Calculated properties

DFT (PBEsol) gives hcp Cd ((10$\bar{1}$0) plane strained biaxially by -4.5%, remaining dimensions unchanged) a density of electronic states g(E) within roughly 0.2 eV on either side of the Fermi level of 0.231 states/eV per atom and a mean biaxial stress (tension positive) of -8.585 GPa.
DFT-LDA predicts that CoCu$_3$Al$_3$ intermetallic (No. 160) has a density of electronic states g(E) within roughly 0.2 eV on either side of the Fermi level of 0.520 states/eV per atom, a near-E$_F$ spin polarization of -6.86 % and a maximum site-projected spin moment of 0.427 μB.
DFT (PBE) predicts that Nb$_2$HfCN$_2$ (No. 156) (-1.5% isotropic strain within the (0001) plane) has a density of electronic states g(E) within roughly 0.2 eV on either side of the Fermi level of 0.401 states/eV per atom.
r2SCAN meta-GGA gives CsCl-type LaMg a density of electronic states g(E) within roughly 0.2 eV on either side of the Fermi level of 1.010 states/eV per atom and an average band velocity magnitude at E$_F$ of 3.498 10⁵ m/s.
r2SCAN meta-GGA predicts that Pt$_6$GeSi$_2$ (No. 174) (-1.5% isotropic strain within the (0001) plane) has a density of electronic states g(E) within roughly 0.2 eV on either side of the Fermi level of 0.196 states/eV per atom, an energy difference ΔE with respect to the unstrained lattice of 4.719 meV atom⁻¹ and a mean biaxial stress (tension positive) of -3.620 GPa.
optB88-vdW predicts that CoPd$_2$Ni intermetallic (No. 10) has a density of electronic states g(E) within roughly 0.2 eV on either side of the Fermi level of 1.348 states/eV per atom, an average band velocity magnitude at E$_F$ of 2.478 10⁵ m/s, a near-E$_F$ spin polarization of -78.23 % and a maximum site-projected spin moment of 1.889 μB.
DFT (PBEsol) gives TaNi3Cu3Ga (Pmmm) (at 8 GPa) a density of electronic states g(E) within roughly 0.2 eV on either side of the Fermi level of 0.929 states/eV per atom.
DFT (PBE) predicts that IrCo2NiSi4 (Pm) has a density of electronic states g(E) within roughly 0.2 eV on either side of the Fermi level of 0.410 states/eV per atom.
r2SCAN meta-GGA predicts that AgCu$_4$Al$_5$ intermetallic (No. 12) (uniaxially strained by +1.2% along [010]) has a density of electronic states g(E) within roughly 0.2 eV on either side of the Fermi level of 0.198 states/eV per atom, an energy difference ΔE with respect to the unstrained lattice of 0.957 meV atom⁻¹ and a uniaxial stress σ (positive in tension) of 1.969 GPa.
revPBE gives Cr3Si-type AlNb$_3$ (-3% isotropic strain within the (001) plane) a density of electronic states g(E) within roughly 0.2 eV on either side of the Fermi level of 1.186 states/eV per atom.
LAK predicts that ThBi$_2$ intermetallic (No. 129) (remark: doubtful) has a density of electronic states g(E) within roughly 0.2 eV on either side of the Fermi level of 0.384 states/eV per atom.
r2SCAN meta-GGA gives TiSi2C3 (P3m1) a density of electronic states g(E) within roughly 0.2 eV on either side of the Fermi level of 0.308 states/eV per atom.
DFT (PBE) predicts that copper bismuth oxide (CuBiO$_2$) (No. 99) has a density of electronic states g(E) within roughly 0.2 eV on either side of the Fermi level of 0.201 states/eV per atom, an average band velocity magnitude at E$_F$ of 4.989 10⁵ m/s, a Voigt–Reuss–Hill shear modulus of 16.30 GPa, a Hill Young's modulus E$_H$ of 43.85 GPa, an elastic constant C$_{11}$ of 112.4 GPa and an elastic constant C$_{12}$ of 79.80 GPa.
rev-vdW-DF2 predicts that LaIn$_3$ intermetallic (No. 221) (remark: doubtful) has a density of electronic states g(E) within roughly 0.2 eV on either side of the Fermi level of 0.504 states/eV per atom and an average band velocity magnitude at E$_F$ of 6.150 10⁵ m/s.
r2SCAN meta-GGA gives B2 RuNb (using the HfRu cell parameters) a density of electronic states g(E) within roughly 0.2 eV on either side of the Fermi level of 1.557 states/eV per atom and an average band velocity magnitude at E$_F$ of 3.222 10⁵ m/s.
LAK gives ordered Al$_{0.25}$Ga$_{0.75}$Bi (No. 215) a density of electronic states g(E) within roughly 0.2 eV on either side of the Fermi level of 0.041 states/eV per atom.
DFT (PBEsol) predicts that AuHF$_2$ (No. 123) has a density of electronic states g(E) within roughly 0.2 eV on either side of the Fermi level of 0.210 states/eV per atom and an average band velocity magnitude at E$_F$ of 8.890 10⁵ m/s.
DFT-LDA gives InGaAsSb (P3m1) (-1.6% biaxial strain in the (10-10) plane) a density of electronic states g(E) within roughly 0.2 eV on either side of the Fermi level of 0.102 states/eV per atom, an energy difference ΔE with respect to the unstrained lattice of 5.020 meV atom⁻¹ and a mean biaxial stress (tension positive) of -1.713 GPa.
DFT (PBEsol) predicts that barium lead titanium sulfide (BaPbTi$_2$S$_6$) (No. 123) has a density of electronic states g(E) within roughly 0.2 eV on either side of the Fermi level of 0.280 states/eV per atom.
DFT (PBE) gives RuNiCu intermetallic (No. 156) a density of electronic states g(E) within roughly 0.2 eV on either side of the Fermi level of 1.216 states/eV per atom and an average band velocity magnitude at E$_F$ of 2.912 10⁵ m/s.
DFT-LDA gives Co4GeSi (P-6m2) a density of electronic states g(E) within roughly 0.2 eV on either side of the Fermi level of 1.071 states/eV per atom.
DFT-LDA predicts that Pt has a density of electronic states g(E) within roughly 0.2 eV on either side of the Fermi level of 1.717 states/eV per atom, an average band velocity magnitude at E$_F$ of 4.498 10⁵ m/s, a Voigt–Reuss–Hill shear modulus of 68.08 GPa, a Hill Young's modulus E$_H$ of 190.2 GPa, an elastic constant C$_{11}$ of 381.6 GPa and an elastic constant C$_{12}$ of 271.6 GPa. In experiments on it, the shear modulus is 64.2 GPa, the Young's modulus is 168 GPa (293 K), the C11 is 348.7 GPa (single crystal, 300 K, inelastic X-ray scattering) and the C12 is 250.7 GPa (single crystal, 300 K).
r2SCAN+rVV10 predicts that cadmium tin zinc oxide (CdSn$_2$ZnO$_4$) (No. 25) (at p = 6 GPa) has a density of electronic states g(E) within roughly 0.2 eV on either side of the Fermi level of 0.106 states/eV per atom.
DFT-LDA predicts that ZrSSe (No. 160) (using the MoSSe cell parameters) has a density of electronic states g(E) within roughly 0.2 eV on either side of the Fermi level of 0.786 states/eV per atom and an average band velocity magnitude at E$_F$ of 2.512 10⁵ m/s.